formula	space group	case	functional	computed band gap [eV]	expt.
CsHgGaF6	P312	sheared by +4.5% between the [11-20] and [1-100] axes	DFT (PBEsol)	3.25	-
Ni2AgS4	P2/m	biaxially strained by -2.4% in the (001) plane, cell otherwise fixed	r2SCAN meta-GGA	0.00	-
GdTaO4	P2/c	-	HSE12s	6.05	-
Mg2CdGeS4	Cm	+3% biaxial strain parallel to (001)	r2SCAN meta-GGA	0.52	-
ordered Si0.5Sn0.5	P4122	sheared by +3.6% between the [100] and [001] axes	DFT (PBEsol)	0.00	-
Cu2ZnSnS4	I-4	+0.8% biaxial strain in the (110) plane	HSE06 hybrid DFT	1.47	-
TaTi2S4Se2	P3m1	-	rev-vdW-DF2	0.00	-
Ag2CuAl3	P4/mmm	with the lattice vectors of Rh2CuAl3	SCAN	0.00	-
UAsTe	P4/nmm	+4.5% biaxial strain in the (001) plane, other dimensions held	HSE06 hybrid DFT	0.00	unstrained UAsTe (UGeTe type, I4/mmm): band gap 0 eV (metallic, no gap)
La4Ni6Au2SiGe7	I-42m	-	AM05	0.00	-
MoO3-II	P21/m	+1.5% uniaxial strain along [100]	HSE06 hybrid DFT	3.53	unstrained MoO3 (orthorhombic alpha-MoO3, Pnma): band gap 3.2 eV
CaCuO2	P21/m	6 GPa	PBEsol+U	0.00	CaCuO2 (P4/mmm) at ambient pressure: band gap 1.5 eV